Calculated properties

HSE06 hybrid DFT gives L21 TiCo2Si a net spin moment of 0.50 μ_B/atom. When it is measured, the net moment is 0.49 μB/atom (at 5 K, by SQUID magnetometry, on a polycrystal).
DFT-LDA gives cubic MnGa (space group P213) (at 10 GPa) a net spin moment of 1.01 μ_B/atom.
r2SCANh gives rhombohedral erbium aluminate (ErAlO3) (space group R-3c) a net spin moment of 0.60 μ_B/atom.
PBEsol+SOC predicts that cubic Mn2CoGe (space group F-43m) (-3% biaxial strain in the (001) plane) (remark: doubtful) has a net spin moment of 0.46 μ_B/atom. Measurements on unstrained Mn2CoGe (F-43m) find a saturation moment per atom of 0.7475 μB (polycrystal, 5 K, SQUID).